First-principles data

Cl4 Co4 O1 S3 (No. 156)
functional: rVV10
volume per atom: 16.9 Å³/atom

Ca1 Ga1 Si1 Zn2 (No. 107)
functional: PBEsol+D3(BJ)+U
volume per atom: 17.1 Å³/atom

As3 S1 Sc4 (No. 65)
functional: MACE-MPA-0 (machine-learned potential)
volume per atom: 20.0 Å³/atom

Ag1 Cu1 In1 (No. 107), -4.5% isotropic strain within the (100) plane
functional: TM
volume per atom: 16.3 Å³/atom

BaSrAgAuO4 (P-1)
functional: r2SCAN
volume per atom: 16.8 Å³/atom

ScCuOTe (P4/nmm)
functional: SCAN+rVV10
volume per atom: 16.5 Å³/atom

B1 Cl1 Mg2 N2 (No. 15)
functional: r²SCAN-L
volume per atom: 14.7 Å³/atom
experimental value: B1 Cl1 Mg2 N2 (Pbca): volume = 14.26 Å³/atom (diffraction)

B2 CoGa, +3% isotropic strain within the (111) plane
functional: N12-SX
volume per atom: 12.0 Å³/atom
experimental value: unstrained CoGa (Pm-3m): volume = 11.92 Å³/atom (diffraction)

Au1 Cl1 I2 Li4 (No. 10)
functional: r2SCAN
volume per atom: 22.6 Å³/atom

As1 Ga1 Ni1 (No. 216)
functional: r2SCAN
volume per atom: 15.3 Å³/atom

chalcopyrite magnesium silicon arsenide, -3% isotropic strain within the (001) plane
functional: PBEsol
volume per atom: 22.9 Å³/atom

cesium hexafluorotantalate(V) (No. 225)
functional: r2SCAN
volume per atom: 29.9 Å³/atom